r²SCAN+rVV10 predicts that monoclinic LaCF [C2/m] has a magnetic moment of 0.00 μB/atom.
r2SCAN meta-GGA predicts that orthorhombic SrCuSn$_2$ [Cmcm] has a volume of 25.5 Å³/atom. As measured, it has a volume of 25.24 Å³/atom (diffraction).
r²SCAN+DMFT at 600 K with a fixed double counting, paramagnetic predicts that Ti7Sn3H2 [Cmmm] (double counting: fixed, bands: r2scan, kelvin: 600) has a paramagnet's gap by DMFT of 0.0 eV, a mass enhancement by DMFT of 1.30, an electronic heat capacity coefficient γ by DMFT, per formula unit of 26.1 mJ/(mol K²), a paramagnet's largest lasting local moment along one axis by DMFT of 0.23 μB and a largest instantaneous local moment along one axis by DMFT of 1.62 μB.
HSE06 hybrid DFT gives rock-salt BaS [Fm-3m] a calculated least direct gap of 3.25 eV. In experiments on it, the smallest direct gap is 3.94 eV (NaCl type, single crystal, 2 K, direct gap at X point).
r2SCAN meta-GGA gives the (111) surface of La2CuSn6 [Amm2] a surface energy of 0.78 J/m2.
GW (G0W0 from HSE06) predicts that ZnSe has a calculated band gap of 3.00 eV. Measurements on it find a band gap of 2.7 eV (zincblende, 298 K).
r2SCAN meta-GGA gives monoclinic Ag$_2$SiSe$_3$ [P2$_1$/c] a calculated least direct gap of 1.24 eV.
HSE06, with r²SCAN's spin-orbit correction predicts that tetragonal Mg$_2$SnGeP$_4$ [I-4] has a calculated band gap in the cell of 2.26 eV.
HSE06 hybrid DFT predicts that HoTiO3Cl [C2/m] (remark: 4f levels left out) has a calculated least direct gap of 4.81 eV.
r²SCAN+rVV10 gives K2Sn2S5 [C2/c] a formation energy of -0.94 eV/atom.
r2SCAN meta-GGA predicts that chalcopyrite-type LiPN$_2$ has a formation energy of -0.96 eV/atom.
r2SCAN meta-GGA predicts that rhombohedral Sc$_3$Co$_2$ [R-3] has a bulk modulus of 73 GPa.
r²SCAN+rVV10 gives rhombohedral Sc$_2$GeSe [R-3m] a calculated band gap of 0.00 eV.
r2SCAN meta-GGA gives tetragonal NbP [I4$_1$md] a volume of 16.0 Å³/atom.
r2SCAN meta-GGA gives orthorhombic Ba$_2$SeO$_5$ [Pnma] a formation energy of -2.06 eV/atom.
r2SCAN meta-GGA gives the (10-10) surface of Zr2TcAl3 [P63/mmc] a work function of 3.63 eV.
diffusion Monte Carlo on cohesion (with LDA's fixed nodes, against r²SCAN+rVV10) predicts that cubic Al$_4$SbAs$_3$ [P-43m] has a correction by diffusion Monte Carlo to the cohesive energy of -0.19 eV per atom.
r2SCAN meta-GGA predicts that monoclinic Cu$_2$As$_2$O$_7$ [C2/c] has a volume of 12.6 Å³/atom. In the lab, it shows a volume of 12.40 Å³/atom (293 K, diffraction).
r2SCAN meta-GGA gives orthorhombic ZrMnAl (011) [Amm2] a surface energy of 1.87 J/m2.
HSE06 hybrid DFT predicts that trigonal BaCoTeO$_6$ [P312] has a calculated band gap of 3.15 eV.
r2SCAN meta-GGA predicts that rhombohedral UNbC$_2$ [R-3m] has a largest atomic moment of 1.14 μB, a magnetisation of 0.00 T, a size of the spin polarisation at Fermi level of 0.00 % and a lead of parallel spins over the best other order of -27 meV per magnetic atom.
r2SCAN meta-GGA gives triclinic Fe$_{13}$Ge$_2$ (212) [P-1] a surface energy of 2.15 J/m2.
r2SCAN meta-GGA gives Be2Ge2As3P [C2] a density of 4.54 g/cm³, an energy above competing phases of 3 meV/atom and a cohesive energy of 3.68 eV/atom.
r²SCAN+rVV10 predicts that hexagonal SrZnSi [P6$_3$/mmc] has a magnetic moment of 0.00 μB/atom.